Calculated properties

crystal  symmetry  system  expt.  theory  remark  result
cubic zirconium oxysulfide  P2_13  -  volume = 15.40 Å³/atom (diffraction)  r²SCAN  -  volume 15.6 Å³ per atom
kyanite (Al2SiO5)  -  neutral missing oxygen atom (site 5 of 10), 32-atom cell, chemical potentials of the pure elements  -  MACE-MPA-0 (machine-learned potential)  -  formation energy 7.40 eV
γ-gallium selenide  R3m  2D slab, 3L  GaSe (R3m): band gap = 3.5 eV (film, doped, 1 layer, 77 K, Scanning tunnelling spectroscopy)  HSE06@PBE  -  theoretical band gap 2.13 eV
monoclinic WSSe  Cm  2D slab, 1 monolayer  -  GGA-PBE  -  electron affinity 3.60 eV
cubic manganese monogermanide  P2_13  (0 0 1)-oriented surface, slab thickness = 7.1 Å  -  GGA-PBE  -  mean distance to the nearest neighbour 2.453 Å; distance between the film's outermost nuclei 5.761 Å; shortest distance between two atoms 2.420 Å
ScTaB2  Pmn21  (110) surface, 8.4 Å film  -  GGA-PBE  doubtful: it includes the strain energy of another functional's geometry  surface energy 2.61 J/m²
Heusler VMn2Al  Fm-3m  (1 1 0)-oriented surface, slab thickness = 4.1 Å  -  GGA-PBEsol  doubtful  magnetic moment 0.72 μB per atom
trigonal Si2CGe  P3m1  -  -  GGA-PBEsol  -  lattice constant a 3.435 Å; lattice constant c 11.84 Å; density 3.865 g/cm³; mean distance to the nearest neighbour 2.062 Å; shortest distance between two atoms 1.893 Å
corundum-type In2O3  R-3c  Ga substituting for In, 1 in 12  undoped In2O3 (corundum type, R-3c): band gap = 3.0 eV (approximate)  PBE0  -  theoretical widest gap near the Fermi level 3.511 eV; theoretical gap between filled and empty levels 3.511 eV
YSc2GaN4  P1  -  -  GGA-PBEsol  -  volume 11.7 Å³ per atom
C  Fd-3m  -  band gap = 5.48 eV (diamond, 298 K)  HSE06@PBE  -  theoretical band gap 5.25 eV
antifluorite magnesium germanide  -  indium at the germanium position, sublattice concentration 1/8  -  RPBE  doubtful  net spin moment of the cell 0.359 μB; largest spin moment on one atom 0.055 μB
orthorhombic Si5CGe4  Imm2  (1 0 0)-oriented surface, slab thickness = 5.6 Å  -  GGA-PBE  -  theoretical band gap 0.00 eV
monoclinic Co2NiCu  C2/m  -  -  DFT-LDA  doubtful: it includes the strain energy of another functional's geometry  energy of mixing from Ni3Cu and Co3Cu in the R-3m structure 23.26 meV/atom
monoclinic BiSbS3  Cm  2D slab, 2L  -  HSE06@PBE  -  theoretical smallest direct gap 1.431 eV
rhombohedral C4Si  R-3m  neutral missing carbon atom (site 4 of 4), 70 atoms per supercell  -  GGA-PBEsol  doubtful: the moment doesn't fit the electron count, so bands are partly filled on this k-mesh  net spin moment of the cell 2.444 μB; largest spin moment on one atom 0.248 μB
monoclinic WMo2S3Se3  Cm  2D slab, 2L  -  LAK  doubtful  ionization energy 5.09 eV
monoclinic Co3Ni2Si10  C2/m  (0 0 1)-oriented surface, slab thickness = 8.0 Å  -  r2SCAN+rVV10  -  work function 5.20 eV
HgZnS2  R3m  (11-20) surface, 6.0 Å film  -  HSE06@PBE  -  theoretical smallest direct gap 2.437 eV
InAlPAs  P3m1  (11-20) surface, 4.1 Å film  -  HSE06@PBE  -  ionization energy 6.06 eV
molybdenum(VI) oxide-II  P2_1/m  2D slab, 2L  -  rev-vdW-DF2  -  electron effective mass 0.61 electron masses
cubic Mo6AlSi  Pm-3  arsenic at the silicon position, sublattice concentration 1/4  -  GGA-PBE  -  substitution energy 0.92 eV
orthorhombic Ru3Pt  Imm2  -  -  GGA-PBE  -  density of states within about 0.2 eV of the Fermi level 1.060 states/eV per atom; mean Fermi velocity 3.993 10⁵ m/s
hexagonal IrRhCu6  P-6m2  -  -  GGA-PBEsol  -  density of states within about 0.4 eV of the Fermi level 0.827 states/eV per atom
β-ruthenium tetraphosphide  P-1  (0 0 1)-oriented surface, slab thickness = 4.7 Å  -  DFT-LDA  doubtful  work function 5.04 eV
hexagonal CsTlMg2Cl6  P-6m2  -  -  GGA-PBE  doubtful: it includes the strain energy of another functional's geometry  formation energy -1.75 eV per atom
Li8SeS3  Pm-3m  -  -  GGA-PBE  -  bulk modulus 39 GPa
Si8C7Ge  Pm  In substituting for Si (site 1 of 8), 1 in 16  -  r²SCAN  -  density of states within about 0.4 eV of the Fermi level 0.015 states/eV per atom
tetragonal ordered In0.5Ga0.5Bi  P-4m2  (0 0 1)-oriented surface, slab thickness = 14.3 Å  -  GGA-PBEsol  -  surface energy 0.29 J/m²
zinc blende indium phosphide  F-43m  -  -  GGA-PBEsol  -  birefringence (extraordinary less ordinary index) 0.000
tetragonal TaFeSb  I-4m2  neutral tantalum-on-iron antisite defect, biaxially strained by -0.5% in the (001) plane (ordered-cell indices), supercell of 24 atoms  -  GGA-PBEsol  doubtful: the moment doesn't fit the electron count, so bands are partly filled on this k-mesh  net spin moment of the cell 1.187 μB; largest spin moment on one atom 0.280 μB
1T-hafnium diselenide  -  2D slab, 3L  -  r2SCAN+rVV10  -  electron affinity 5.03 eV